Q: What does r2SCAN give for Al2Se3S2 in Cm?
A: The hole effective mass m_h* harmonically averaged over directions is 2.429 m₀, the polycrystalline shear modulus in the Voigt-Reuss-Hill approximation is 24.16 GPa, the Young's modulus (Voigt–Reuss–Hill average) is 53.93 GPa, the VRH Poisson's ratio is 0.116 and the longitudinal sound speed in the polycrystalline material is 3.965 km/s.

Q: What does PBEsol+SOC give for D03-ordered triiron aluminide ((111) plane strained biaxially by -1%)?
A: The near-Fermi-level density of states (DOS, window half-width ≈ 0.2 eV) is 0.907 states/eV per atom, the largest local magnetic moment (spin contribution) is 2.272 μB and the maximum absolute site-resolved orbital moment m_orb is 0.057 μB.
Experimentally, unstrained Fe3Al (D03, Fm-3m) has an ordered moment of 2.14 μB (for Fe, the other Fe site, not Fe1).

Task: estimate the PBEsol result for W3GaC2 in P63/mmc (at 16 GPa).
Answer: near-Fermi-level density of states (DOS, window half-width ≈ 0.4 eV) 0.574 states/eV per atom

Q: What does HISS give for Si6H14O5 in C2 (3 GPa)?
A: The calculated smallest direct gap is 5.159 eV.

Task: estimate the mTASK result for CuAsSeTe in R-3m.
Answer: hole effective mass m_h* harmonically averaged over directions 0.396 m₀

Task: estimate the r2SCAN result for LaFe2Ge in P6_3/mmc (remark: doubtful).
Answer: orbital contribution to the magnetic moment of the most magnetic element 0.056 μB

Task: estimate the PET-OMat-S (machine-learned potential) result for Co4ZnGa3 in R-3m.
Answer: ΔH_f -0.23 eV atom⁻¹

Q: What does r2SCAN give for KCdCO3F in P-6m2 (at 3 GPa)?
A: The lattice parameter a is 4.988 Å, the cell parameter along the c axis is 4.378 Å, the ρ_calc is 4.058 g/cc, the average nearest-neighbor distance ⟨d_NN⟩ is 1.747 Å, the d_min(F–first shell) is 2.189 Å and the d_max from F to its first coordination shell is 2.189 Å.
In experiments on KCdCO3F (hexagonal KCaCO3F-type, P-6m2) at ambient pressure, a = 5.129, c = 4.428 Å (300 K, powder XRD).